When Al2 Ga2 P1 Sb3 (space group No. 160) is calculated with MACE-MPA-0 (machine-learned potential), the elastic constant C44 is 24.37 GPa. When Ni2PtPd (space group C2/m) (-3% biaxial strain in the (001) plane) is calculated with DFT (PBE), the net magnetic moment is 0.51 μB/atom. When Au1 H2 K1 O2 (space group No. 6) is calculated with SevenNet-0 (machine-learned potential) (remark: without LO-TO splitting), the highest zone-center phonon frequency is 3669 cm-1. We ran PET-OMat-S (machine-learned potential) on N1 Ti1 W1 (space group No. 31) and found that its volume is 12.2 Å³/atom. When La2YAlO6 (space group P3m1) is calculated with DFT (PBEsol), the formation energy is -3.17 eV/atom. When Bi2Sb2STe5 (space group Pm) (+4.5% uniaxial strain along [100], other dimensions held) is calculated with PBE+D3(BJ), the energy relative to the unstrained cell is 13.25 meV/atom and the uniaxial stress, positive in tension is 2.832 GPa. When O4 Ti1 Zr1 (space group No. 13) (-1% biaxial strain in the (010) plane) is calculated with rigid-ion Morse (force field), the energy relative to the unstrained cell is 1.935 meV/atom and the mean in-plane stress, positive in tension is -2.407 GPa. We ran PET-OMat-S (machine-learned potential) on As1 Ga1 In1 Sb1 (space group No. 25) (+1.6% biaxial strain in the (100) plane) and found that its energy relative to the unstrained cell is 4.260 meV/atom and its mean in-plane stress, positive in tension is 1.397 GPa. When CaTlAlN2 (space group Cm) (on the lattice of CaTlInN2) is calculated with DFT (PBEsol), the computed smallest direct gap is 0.730 eV. When Ga4Se3S (space group P3m1) is calculated with PBE+D3, the computed band gap is 0.85 eV. When B1 ZnO (+4.5% biaxial strain in the (001) plane) is calculated with rigid-ion Morse (force field), the energy relative to the unstrained cell is 32.29 meV/atom and the mean in-plane stress, positive in tension is 11.11 GPa. We ran DFT (PBEsol) on O4 Si1 Sn1 (space group No. 3) (+2% uniaxial strain along [010], other dimensions held) and found that its mean electron effective mass is 0.47 m_e. When Cr1 P1 (space group No. 139) is calculated with DFT (PBEsol), the net magnetic moment is 0.00 μB/atom. We ran DFT (PBE) on Ga1 In1 P2 (space group No. 115) (on the lattice of InGaAs2) and found that its lowest optical phonon at the zone centre (negative if imaginary) is 82.86 cm⁻¹. We ran DFT (r2SCAN) on alpha-LiGaO<sub>2</sub> (space group No. 166) (remark: doubtful) and found that its hole mass (harmonic mean over directions) is 1.567 m_e. In experiments on BaF2 (Fm-3m), the volume is 19.86 Å³/atom (diffraction). We ran WC on cubic BaF2 (space group Fm-3m) and found that its volume is 19.4 Å³/atom.